Computed values

compound & symmetry & system & theory & remark & result & expt. \\
\hline
NaBrF$_2$ & P6$_3$/mmc, hexagonal & [0001] axis strained uniaxially by -1% & BEEF-vdW & - & energy difference ΔE with respect to the unstrained lattice 0.415 meV atom⁻¹; axial stress under uniaxial loading (tensile positive) -0.575 GPa & - \\
CuGaAl intermetallic & P4/nmm, tetragonal & - & DFT-LDA & - & volume per atom 15.3 Å³ per atom & - \\
thallium copper sulfide TlCuS & P4/nmm, tetragonal & - & TM & doubtful: it includes the strain energy of another functional's geometry & formation enthalpy -0.28 eV atom⁻¹ & formation enthalpy -88.31 kJ/mol (298 K, EMF of cells with a Cu+ solid electrolyte) \\
LiGaSeS & I2$_1$2$_1$2$_1$, orthorhombic & (001)-plane biaxial strain: -0.75% & DFT (r2SCAN) & without LO-TO splitting & highest optical phonon frequency at Γ 370 cm⁻¹ & - \\
RuCd$_2$ intermetallic & P4/mmm, tetragonal & - & MACE-MPA-0 (machine-learned potential) & - & elastic stiffness c44 45.48 GPa; ν (Hill average) 0.317; polycrystalline longitudinal elastic wave velocity v$_l$ 3.789 km s⁻¹; polycrystalline shear wave velocity 1.963 km s⁻¹; elastic-constant Debye temperature T$_D$ 232.5 K & - \\
ScSbO$_3$ & C2/m, monoclinic & - & DD-r²SCANH & - & computed band gap E$_g$ 3.85 eV & - \\
Hf2PdAu3 & P4mm & - & PET-OMat-S (machine-learned potential) & - & highest phonon frequency at q = 0 for the cell used in the calculation 162.8 cm⁻¹ & - \\
Y$_2$Si$_2$S$_7$ & C2/m, monoclinic & - & DFT (r2SCAN) & - & lowest ω$_{opt}$(Γ) (< 0 if imaginary) -154.1 cm⁻¹; ⟨ε$_∞$⟩ 5.434; n$_{avg}$ (long-wavelength limit, mean over directions) 2.331 & - \\
CuGa$_2$S$_3$Br & Cm, monoclinic & - & PET-MAD-S 1.6 (machine-learned potential) & - & volume per atom 21.6 Å³ per atom & - \\
CsKAuBi & Ama2 & - & DFT (PBEsol) & - & bulk modulus 14 GPa & - \\
HfTiP & P-62m & - & PET-MAD-S 1.6 (machine-learned potential) & - & Hill-averaged shear modulus G$_H$ 74.13 GPa; Young's modulus (Voigt–Reuss–Hill average) 189.2 GPa; elastic stiffness c11 235.3 GPa; elastic stiffness c12 80.92 GPa; elastic stiffness c13 108.6 GPa; elastic stiffness c33 200.1 GPa & - \\
InGaPSb & Pmm2, orthorhombic & [100] axis strained uniaxially by +3% & DFT (PBEsol) & - & energy difference ΔE with respect to the unstrained lattice 5.387 meV atom⁻¹; axial stress under uniaxial loading (tensile positive) 2.006 GPa & - \\